DFT results

According to LAK, Cs2CrClBr5 [I4mm] has a theoretical E$_g$ of 0.00 eV.
According to HSEsol, Ti$_7$P$_3$ [P6$_3$mc, hexagonal] has a mean density of states in a window of roughly ±0.4 eV centred on E$_F$ of 0.606 states/eV per atom.
At the rev-vdW-DF2 level, stannous selenide [F-43m, cubic] shows a theoretical E$_g$ of 0.00 eV. Experiment gives SnSe (orthorhombic (GeS-type, Pnma)) a band gap of 0.89 eV (single crystal, 300 K, optical absorption).
At the HSE level, NbRuFeIn [F-43m] (-1.5% biaxial strain in the (001) plane) shows a theoretical E$_g$ of 0.83 eV.
At the BLYP level, Zn3Hg3Se5Te [C2/m] (remark: doubtful: it includes the strain energy of another functional's geometry) shows an E$_{form}$ of -0.22 eV per atom.
At the HSE level, ZrFe$_6$P$_4$ [P-6m2, hexagonal] shows a theoretical E$_g$ of 0.00 eV.
According to PET-OMat-S (machine-learned potential), MgTiTe$_2$ [P6$_3$/mmc, hexagonal] (same cell size and shape as MgZrTe$_2$) has a B$_0$ of 43 GPa.
At the r²SCAN level, SrPdSn$_4$ [Cmcm, orthorhombic] (same cell size and shape as CaPdSn$_4$) shows an average nearest-neighbor distance ⟨d$_{NN}$⟩ of 2.893 Å and an average nearest-neighbor distance at the 17-coordinate Sr site of 3.660 Å.
According to EAM (force field), Co6PtPd [P4/mmm] has an average volume per atom of 12.1 Å³/atom.
According to r2SCAN+SOC, CdHgS2 [Pna21] (-0.75% biaxial strain in the (001) plane) has a theoretical E$_g$ of 0.69 eV.
At the HISS+SOC level, BaSrPd$_2$Rh$_4$In$_8$ [P2/m, monoclinic] shows a theoretical E$_g$ of 0.00 eV.
At the PBEsol+U level, AgBi3O6 [P2/m] (on the lattice of CuBi3O6) shows a theoretical smallest direct gap of 0.679 eV.
At the PBE0 level, SrMg$_2$Ta$_2$O$_8$ [R3m, rhombohedral] (same cell size and shape as SrMg$_2$V$_2$O$_8$) shows a theoretical E$_g$ of 5.68 eV.
At the r2SCAN+SOC level, Nb$_2$V$_3$Mo [R-3m, rhombohedral] (remark: doubtful: the average over energy may be far from the value at the Fermi level itself, and can even change the other way) shows a mean density of states in a window of roughly ±0.2 eV centred on E$_F$ of 0.700 states/eV per atom.
At the AM05 level, Zr$_6$PtSn [Pm-3, cubic] shows a mean density of states in a window of roughly ±0.2 eV centred on E$_F$ of 0.930 states/eV per atom.
According to MACE-MPA-0 (machine-learned potential), ZnTiGeO5 [C2/c] has an average volume per atom of 12.6 Å³/atom.
At the rVV10 level, C$_4$H$_7$N$_3$Te$_2$ [P2$_1$/c, monoclinic] shows a VRH shear modulus G of 5.15 GPa, an aggregate Young's modulus Y (VRH) of 13.18 GPa and a ν$_{VRH}$ of 0.280.
According to rSCAN, wurtzite cadmium monosulfide (uniaxial [1-100] strain of +0.5%) has an effective mass of electrons of 0.14 mₑ. Experimentally, unstrained CdS (P63mc) has an electron mass of 0.2 m_e (300 K).
At the rev-vdW-DF2 level, WPtTe4 [P2/m] shows a D$_{calc}$ of 9.407 g cm⁻³, an average nearest-neighbor distance ⟨d$_{NN}$⟩ of 2.718 Å, a unit-cell parameter a of 5.854 Å, a b-axis length of 3.774 Å, a cell parameter along the c axis of 7.111 Å and a β angle of the conventional unit cell of 92.54 deg.
At the HSE level, Ca$_2$AgCuS$_2$F$_2$ [P-4m2, tetragonal] shows an E$_{form}$ of -2.14 eV per atom.
At the r²SCAN level, Mn3Al2B2 [Cmmm] (spins ferromagnetic) (remark: doubtful) shows an E$_{form}$ of -0.34 eV per atom.
According to GGA-PBEsol, CaLaY2Te4 [P2/m] has a B$_0$ of 59 GPa.
At the rev-vdW-DF2 level, In$_2$Al$_2$STe$_3$ [P3m1, trigonal] shows an average volume per atom of 31.3 Å³/atom.
According to rev-vdW-DF2, GaBN$_2$ [P-6m2, hexagonal] (pressure: 1 GPa) has an average volume per atom of 12.3 Å³/atom.
At the HSE level, MnCo2Ge [Fm-3m] (+0.8% biaxial strain in the (001) plane) shows a mean density of states in a window of roughly ±0.2 eV centred on E$_F$ of 0.404 states/eV per atom, a spin polarization near the Fermi level of -17.08 % and a maximum site-projected spin moment of 3.611 μB. In the lab, unstrained MnCo2Ge (Fm-3m) shows an ordered moment of 3.25 μB (for Mn, XMCD).
According to MACE-MPA-0 (machine-learned potential), TaCoPtAl [F-43m, cubic] has an average volume per atom of 14.6 Å³/atom.
According to HSE, K$_5$AuBi$_2$ [R-3m, rhombohedral] has a unit-cell parameter a of 6.065 Å, a cell parameter along the c axis of 29.52 Å, a D$_{calc}$ of 4.292 g cm⁻³ and an average nearest-neighbor distance ⟨d$_{NN}$⟩ of 3.307 Å.
At the revPBE0 level, C2N4O4S3 [C2/c] shows a theoretical smallest direct gap of 3.382 eV.
At the r²SCAN level, NiRh$_3$Co$_4$ [P4mm, tetragonal] (uniaxial [110] strain of -1.5%) shows a mean density of states in a window of roughly ±0.2 eV centred on E$_F$ of 1.049 states/eV per atom, a spin polarization near the Fermi level of -32.41 % and a maximum site-projected spin moment of 1.996 μB.
At the LDA level, Ni2AgS4 [P2/m] shows a mean density of states in a window of roughly ±0.4 eV centred on E$_F$ of 0.449 states/eV per atom.
At the DD-RSH-CAM level, C$_2$H$_2$N$_6$O$_4$ [P2$_1$/c, monoclinic] (pressure: 3 GPa) shows a theoretical E$_g$ of 6.85 eV.
According to PBEsol+DMFT, niobium monoselenide [P-6m2, hexagonal] (same cell size and shape as NbS) has a long-time d-shell moment in the paramagnet (maximum over sites) of 0.085 μB, a maximum short-time (τ = 0) d-shell moment of 1.725 μB and a QP mass enhancement of 1.109.